DFT results

Task: estimate the MACE-MPA-0+D3(BJ) (machine-learned potential) result for BiSb3Zr4O14 [R-3m].
Answer: bulk modulus B 168 GPa

Task: estimate the GGA-PBEsol result for CuInSSe [Pmm2].
Answer: bulk modulus B 70 GPa

Q: What does GGA-PBEsol give for rock-salt lanthanum monotelluride [Fm-3m]?
A: The bulk modulus B is 62 GPa.
Experimentally, LaTe (Fm-3m) has a bulk modulus of 60.6 GPa.

Q: What does GGA-PBE give for Al3Ag [Pm-3m] (using the Pt3Ag cell parameters)?
A: The bulk modulus B is 104 GPa.

Task: estimate the MACE-MPA-0 (machine-learned potential) result for ordered IrGe0.25Si0.75 [R3].
Answer: bulk modulus B 272 GPa

Task: estimate the GGA-PBE result for purple gold (AuAl2).
Answer: bulk modulus B 105 GPa

Task: estimate the r²SCAN+SOC result for LaIn3 [Pm-3m].
Answer: bulk modulus B 55 GPa

Q: What does PET-OMat-S (machine-learned potential) give for RuFe [R-3m] (remark: not the ground state)?
A: The bulk modulus B is 128 GPa.

Task: estimate the optB88-vdW result for B1 sodium fluoride.
Answer: bulk modulus B 49 GPa
In the lab, NaF (Fm-3m) shows a bulk modulus of 46.48 GPa (NaCl structure, ultrasonic).

Q: What does r²SCAN give for B2 ruthenium monoaluminide [Pm-3m] (using the RuSi cell parameters)?
A: The bulk modulus B is 298 GPa.
Experimentally, unstrained RuAl (Pm-3m) has a bulk modulus of 208 GPa.

Task: estimate the PET-OMAD-S (machine-learned potential) result for trisodium nitride (Na3N) [P6_3/mmc] (remark: doubtful: the cell is unstable against strain in DFT).
Answer: bulk modulus B 31 GPa

Task: estimate the EAM (force field) result for Al2Co [P4/mmm] (remark: doubtful: the cell's symmetry or starting geometry may have kept it from a lower structure).
Answer: bulk modulus B 97 GPa

Q: What does PBE+D3(BJ) give for wurtzite cadmium monosulfide?
A: The bulk modulus B is 60 GPa.
As measured, CdS (P63mc) has a bulk modulus of 61.5 GPa.

Task: estimate the PET-OMat-S (machine-learned potential) result for scandium monobismuthide (ScBi) [Fm-3m] (using the ScSb cell parameters).
Answer: bulk modulus B 75 GPa

Task: estimate the PET-OMAD-S (machine-learned potential) result for zinc monoselenide (ZnSe) [P6_3mc] (using the ZnS cell parameters).
Answer: bulk modulus B 122 GPa
As measured, unstrained ZnSe (zincblende, F-43m) has a bulk modulus of 60 GPa.

Q: What does PET-MAD-S 1.6 (machine-learned potential) give for KCd4La [F-43m]?
A: The bulk modulus B is 40 GPa.

Q: What does GGA-PBEsol give for LaBi2Pb [P4/mmm]?
A: The bulk modulus B is 56 GPa.

Task: estimate the PET-MAD-S 1.6 (machine-learned potential) result for Ag [Fm-3m].
Answer: bulk modulus B 84 GPa
In experiments on Ag (Fm-3m), the bulk modulus is 101 GPa.

Q: What does PBE+D3(BJ) give for SnSSe [C2/m]?
A: The bulk modulus B is 34 GPa.

Task: estimate the PET-MAD-S 1.6 (machine-learned potential) result for marcasite FeS2 [Pnnm].
Answer: bulk modulus B 150 GPa
When it is measured, the bulk modulus is 146.5 GPa (marcasite, 298 K, DAC XRD compression).

Task: estimate the optB88-vdW result for CdI2-type hafnium(IV) selenide.
Answer: bulk modulus B 35 GPa

Task: estimate the GGA-PBE result for MnCoNi6 [P4/mmm].
Answer: bulk modulus B 188 GPa

Task: estimate the MACE-MPA-0 (machine-learned potential) result for TiSn2SiO8 [P-1].
Answer: bulk modulus B 199 GPa

Q: What does GGA-PBEsol give for ferroelectric lithium metatantalate?
A: The bulk modulus B is 128 GPa.
Experimentally, LiTaO3 (R3c) has a bulk modulus of 124.6 GPa (single crystal, 298 K, constant E, Reuss value from measured single-crystal elastic constants).